DFT results

Crystal & Space group & experimental value & Method & Theoretical E$_{g}$^dir (with SOC) [eV] \\
\hline
RbAuH4 & C2/c & - & DFT (r2SCAN) & 4.24 \\
RbAg$_{2}$SbSe$_{4}$ & I-42m, No. 121 & - & r2SCAN+rVV10 & 0.75 \\
RbBiMgTe$_{3}$ & P2$_{1}$/m, No. 11 & - & r2SCAN+rVV10 & 1.12 \\
PbVO$_{2}$(PO$_{4}$) & P2$_{1}$/c, No. 14 & - & DFT (r2SCAN) & 2.57 \\
Bi2AlTe2BrCl4 & C2/c & - & r2SCAN+rVV10 & 0.43 \\
KTl$_{3}$Ce$_{2}$Se$_{6}$ & C2/m, No. 12 & - & r2SCAN+rVV10 & 0.31 \\
Tl$_{2}$AuTaS$_{4}$ & Fddd, No. 70 & - & r2SCAN+rVV10 & 1.99 \\
Li$_{2}$PbTa$_{2}$O$_{7}$ & I4/mmm, No. 139 & - & DFT (r2SCAN) & 3.30 \\
TlBi$_{2}$NbO$_{6}$ & R3, No. 146 & - & DFT (r2SCAN) & 3.08 \\
CsBiSe$_{2}$ & R3m, No. 160 & - & r2SCAN+rVV10 & 1.17 \\
Ag8SiTe6 & Pmn21 & - & r2SCAN+rVV10 & 0.66 \\
SrAlIO$_{6}$ & P-31c, No. 163 & - & DFT (r2SCAN) & 3.84 \\
IrSi$_{3}$P$_{3}$ & P2$_{1}$, No. 4 & IrSi3P3 (Cm): smallest direct gap 1.8 eV (powder, diffuse reflectance) & DFT (r2SCAN) & 1.79 \\
NaAgSn$_{2}$Br$_{6}$ & R3, No. 146 & - & r2SCAN+rVV10 & 2.48 \\
Rb$_{2}$NaAuF$_{6}$ & I4/m, No. 87 & - & DFT (r2SCAN) & 1.92 \\
Ta2FeRuAs2 & Pm & - & DFT (r2SCAN) & 0.85 \\
Cs$_{3}$TlTe$_{2}$O$_{8}$ & P-3m1, No. 164 & - & DFT (r2SCAN) & 3.52 \\
BaBi2S4 & Cmcm & - & r2SCAN+rVV10 & 0.51 \\
CsSbCl$_{4}$F$_{2}$ & P4$_{2}$/m, No. 84 & - & r2SCAN+rVV10 & 2.80 \\
Rb2Hg2PdBr4Cl4 & C2/m & - & r2SCAN+rVV10 & 1.80 \\
K$_{5}$Pb$_{3}$As$_{3}$ & Pnma, No. 62 & - & r2SCAN+rVV10 & 0.87 \\
C$_{8}$H$_{4}$BrN$_{2}$OTl & P2$_{1}$/c, No. 14 & - & r2SCAN+rVV10 & 2.27 \\
Ca$_{3}$(SeO$_{4}$)(TeO$_{3}$)$_{2}$ & P2$_{1}$, No. 4 & - & DFT (r2SCAN) & 4.36 \\
RbLiTeO$_{4}$ & I-4, No. 82 & - & DFT (r2SCAN) & 3.72 \\
C$_{36}$H$_{36}$Fe$_{2}$O$_{2}$S$_{2}$Sn & P1, No. 1 & - & r2SCAN+rVV10 & 2.90 \\
Ca$_{8}$Bi$_{4}$H$_{2}$O & I4/mmm, No. 139 & - & r2SCAN+rVV10 & 0.75 \\
TlSrSCl & R3m, No. 160 & - & r2SCAN+rVV10 & 3.00 \\
HgBF$_{4}$ & C2/m, No. 12 & - & r2SCAN+rVV10 & 3.69 \\
ZnSb & P21/c & - & r2SCAN+rVV10 & 0.20 \\
AuInS$_{2}$ & P2$_{1}$, No. 4 & - & r2SCAN+rVV10 & 0.90 \\
Ba$_{3}$CaPa$_{2}$N$_{6}$ & C2/m, No. 12 & - & DFT (r2SCAN) & 0.15 \\
NaTl$_{3}$Nb$_{4}$O$_{9}$(PO$_{4}$)$_{2}$ & Ama2, No. 40 & - & DFT (r2SCAN) & 2.99 \\